Computed values

When TiBr4 (Pa-3) is calculated with HSEsol, the formation energy is -1.32 eV per atom. Experimentally, it has a formation enthalpy of -616.7 kJ/mol (298 K).
We ran PBE+D3 on Eu3Fe5O12 (Ia-3d) and found that its magnetic moment is 0.65 μB per atom. Experimentally, it has a saturation moment per atom of 0.138 μB (garnet, 0 K).
We ran optB88-vdW on Ru2Ge3 (P-4c2) and found that its lattice constant a is 5.783 Å and its lattice constant c is 9.384 Å. Measurements on Ru2Ge3 (P-4c2) find a = 5.709 Å (tetragonal Ru2Si3 type, x-ray diffraction).
When trilithium borate (P2_1/c, No. 14) is calculated with BLYP, the formation energy is -2.43 eV per atom.
We ran revPBE+D3 on CeRu4Sb12 (Im-3) and found that its bulk modulus is 111 GPa. Experimentally, it has a bulk modulus of 96.6 GPa (filled skutterudite, single crystal, 4.2 K, ultrasonic phase comparison).
We ran BLYP on BaLa2O5Zn (I4/mcm, No. 140) and found that its static dielectric constant is 51.7. In experiments on it, the static permittivity is 20.3 (polycrystal, microwave dielectric measurement).
When cubic triiron tetraoxide is calculated with DFT (PBE), the magnetic moment is 0.57 μB per atom. In experiments on it, the saturation moment per atom is 0.6 μB (spinel, from saturation magnetisation).
We ran DFT (PBEsol) on manganese tetraboride (P2_1/c, No. 14) and found that its spin moment of Mn is 0.00 μB.
When triniobium octabromide (R-3m, No. 166) is calculated with LAK, the volume is 27.5 Å³ per atom. Measurements on it find a volume of 25.64 Å³/atom (diffraction).
When BaLa2In2Se7 (Pbam) is calculated with r2SCAN+D4, the lattice constant a is 12.166 Å, the lattice constant b is 12.995 Å and the lattice constant c is 4.211 Å.
We ran B3LYP on inverse spinel magnesium ferrite (Imma, No. 74) and found that its highest phonon at Γ with LO-TO splitting is 707 cm⁻¹.
When Nd3Ga3Ge2O10S3 (P-62c) is calculated with DFT (PBEsol), the formation energy is -2.18 eV per atom.